Simulation summary

At the PBEsol level, Cs2SeI4 [I4/mmm] (-2.4% biaxial strain in the (001) plane) shows a ΔE vs. the undeformed cell of 2.569 meV per atom and a mean biaxial stress (tension positive) of -0.378 GPa.
At the r2SCAN level, Y$_2$Se$_3$ (yttrium(III) selenide) [C2/m] shows a length of lattice vector a of 7.103 Å, a cell length b of 12.29 Å, a unit cell dimension c of 7.036 Å, a mass density of 4.759 g/cm3, a mean nearest-neighbour distance of 2.845 Å and an angle β between the conventional lattice vectors a and c of 109.5 °. Measurements on Y2Se3 (Fddd) find a density of 5.13 g/cm³.
At the SOGGA11 level, YCuP2 [I-4m2] shows a volume per atom of 18.5 Å^3/atom. In experiments on YCuP2 (Cmme), the volume is 17.13 Å³/atom (diffraction).
According to MACE-MPA-0 (machine-learned potential), Sr$_2$Si$_3$Al [P-6m2] (remark: without LO-TO splitting) has a maximum zone-center phonon frequency (no LO-TO splitting) of 408 cm^-1.
At the PET-OMAD-S (machine-learned potential) level, B11 TiAu [P4/nmm] shows a volume per atom of 16.4 Å^3/atom. As measured, TiAu (Pm-3m) has a volume of 17.23 Å³/atom (diffraction).
According to PBEsol, Si$_5$C [Imm2] (under 3 GPa) has a length of lattice vector a of 3.498 Å, a cell length b of 10.73 Å, a unit cell dimension c of 5.048 Å, a mass density of 2.672 g/cm3, a mean nearest-neighbour distance of 2.041 Å and a shortest center-to-vertex distance in the Si coordination polyhedron of 1.890 Å.
According to HSE06, ScMoN$_3$ [Ama2] has a theoretical direct band gap of 2.295 eV.
According to HSE06, Cd$_2$Hg$_2$ZnSe$_5$ [R3m] has a volume per atom of 28.0 Å^3/atom.